NbSe2 (space group P63/mmc), sheet, 4 layers by PBE → vacuum work function 5.58 eV [experiment: NbSe2 (P63/mmc): work function 5.9 eV]
(001) cubic silicon diphosphide surface, 5.7 Å thin film by PBEsol → vacuum work function 4.81 eV
Ni2TlS2, (101) film, about 7 Å thick, with Se for the outermost S by PBEsol → vacuum work function 4.44 eV
(100) PbAu2Ca2 surface (space group No. 127), 11.9 Å thin film by LDA → vacuum work function 2.78 eV
(010) In3Ag2Au3Pd4 surface (space group No. 44), 6.3 Å thin film by vdW-DF-cx → vacuum work function 4.34 eV
(11-20) NbVN2 surface (space group No. 187), 4.3 Å thin film by PBEsol → vacuum work function 3.84 eV
(100) MnP-type nickel monogermanide surface, 8.0 Å thin film by r²SCAN+rVV10 → vacuum work function 4.83 eV
Pb4SSeTe2 (space group C2/m), (010) surface, 6.6 Å film by PBEsol → vacuum work function 4.39 eV
(100) rutile vanadium(IV) oxide surface (space group No. 136), 4.5 Å thin film by r2SCAN → vacuum work function 5.68 eV [experiment: VO2 (P21/c): work function 4.81 eV]
(110) Fe3Co surface (space group No. 123), 7.9 Å thin film by PW91 → vacuum work function 4.60 eV
(100) PtCoGeSi surface (space group No. 4), 14.4 Å thin film by optB86b-vdW → vacuum work function 4.86 eV
(100) MoWSi4 surface (space group No. 12), 15.7 Å thin film by PBE → vacuum work function 4.48 eV
(100) CuBaSbF surface (space group No. 129), 9.0 Å thin film by PBE → vacuum work function 3.78 eV
(111) Ag3Ni surface (space group No. 221), 4.5 Å thin film by r2SCAN → vacuum work function 4.69 eV
(111) L12 Au3Ni surface, 4.6 Å thin film by PBE → vacuum work function 5.41 eV
(010) TaVO4 surface (space group No. 65), 6.7 Å thin film by PBE → vacuum work function 4.67 eV
(11-20) chromium monoselenide surface (space group No. 194), 5.5 Å thin film by PBE (remark: not the ground state) → vacuum work function 4.12 eV
(110) PdPtFe2 surface (space group No. 123), 3.8 Å thin film by PBE → vacuum work function 4.81 eV
bcc Fe (space group Im-3m), (001) surface, 8.5 Å film by PBE → vacuum work function 3.91 eV [experiment: work function 4.4 eV ((001) face, approximate value)]
(001) ε-FeSi-type nickel monosilicide surface, 9.0 Å thin film by LDA → vacuum work function 4.97 eV [experiment: NiSi (Pnma): work function 4.82 eV]
(11-20) GaInNSb surface (space group No. 160), 9.7 Å thin film by r²SCAN+D3(BJ) → vacuum work function 4.36 eV
TiFeSb4 (space group I422), (100) surface, 13.3 Å film by WC → vacuum work function 4.59 eV
TaSe2 (space group P63/mmc), sheet, 4 layers by optB88-vdW → vacuum work function 5.57 eV [experiment: TaSe2 (P63/mmc): work function 5.5 eV (film, 4 layers, in-situ ultraviolet photoemission)]
(11-20) hexagonal molybdenum monophosphide surface, 8.0 Å thin film by PBE → vacuum work function 4.50 eV